Computed values

1. ordered Hf0.25Zr0.75O2 (space group No. 111): GW (G₀W₀@PBEsol) calculated bandgap 5.80 eV
2. Al2Cu (space group No. 164), -1% isotropic strain within the (0001) plane: WC calculated bandgap 0.00 eV [lab value: unstrained Al2Cu (Al2Cu type, I4/mcm): band gap 0 eV (a metal, no gap)]
3. HfS4Se4Sn2Zr (space group No. 156): HSE06 hybrid DFT calculated bandgap 1.20 eV
4. ScPb2TaO6 (space group Pmm2): GGA-PBEsol calculated bandgap 2.44 eV
5. CSn5 (space group No. 44), 2 GPa: GGA-PBEsol calculated bandgap 0.00 eV
6. Co3Pd2RuSi3 (space group No. 38): r2SCAN meta-GGA calculated bandgap 0.00 eV
7. TaWCr2P4 (space group Amm2), at 3 GPa: rev-vdW-DF2 calculated bandgap 0.00 eV
8. NbSi4Ti (space group No. 22), uniaxial strain ε = -1.6% along [100]: r2SCAN meta-GGA calculated bandgap 0.00 eV
9. Hf3S6Se2Zr (space group No. 6), +1.5% isotropic strain within the (001) plane: optB86b-vdW calculated bandgap 0.62 eV
10. SiGe (space group P3m1): GW (G₀W₀@PBE) calculated bandgap 0.84 eV [lab value: Si0.5Ge0.5 (alloy, amorphous): optical gap 1.43 eV (film, hydrogenated a-Si,Ge:H, about 50 at.% Ge, magnetron sputtered, Tauc plot)]
11. Sn (space group Pm-3m): PBE+D3 calculated bandgap 0.00 eV [lab value: Sn (Fd-3m): band gap 0 eV (at an unstated temperature)]
12. rocksalt BrNa (space group No. 225), 2 GPa: HSE06 hybrid DFT calculated bandgap 5.55 eV [lab value: BrNa (NaCl structure, Fm-3m) at ambient pressure: band gap 7.5 eV (approximate value)]
13. BiO6ScSn2 (space group No. 44), -3% isotropic strain within the (001) plane: GGA-PBE calculated bandgap 0.36 eV
14. rhodochrosite (CMnO3) (space group No. 167), under biaxial strain of +2% in the (10-10) plane, other dimensions fixed: GGA-PBEsol calculated bandgap 2.23 eV
15. O5TiW (space group No. 38): GGA-PBEsol calculated bandgap 0.00 eV
16. Ba2LaNbO6 (space group No. 225), cell parameters taken from Ba2LuNbO6: PBE0@PBE calculated bandgap 5.50 eV
17. BaBi2Mn2 (space group No. 139), +2.4% isotropic strain within the (100) plane: GGA-PBE (remark: doubtful: the gap is so narrow that the bands may be crossed or inverted) calculated bandgap 0.13 eV
18. B1 BaS: HSE06 hybrid DFT calculated bandgap 3.23 eV [lab value: band gap 3.81 eV (NaCl structure, 2 K, indirect, X-Gamma)]
19. ordered AlSe0.5S0.5 (space group No. 187), -3.6% isotropic strain within the (0001) plane: PBE+D3+SOC calculated bandgap 1.40 eV
20. ordered ZnS0.5Se0.5 (space group No. 156), -1.2% isotropic strain within the (0001) plane: HSE06@PBE calculated bandgap 2.63 eV
21. ordered CdS0.25Se0.75 (space group No. 8): PBE0@PBE calculated bandgap 2.05 eV
22. Al2BGaN4 (space group No. 25): rev-vdW-DF2 calculated bandgap 1.77 eV
23. B3NiPd2 (space group No. 63), uniaxial strain ε = +2% along [010]: GGA-PBE calculated bandgap 0.00 eV
24. Sr2SnTiO6 (space group P4/mmm): GGA-PBEsol calculated bandgap 1.86 eV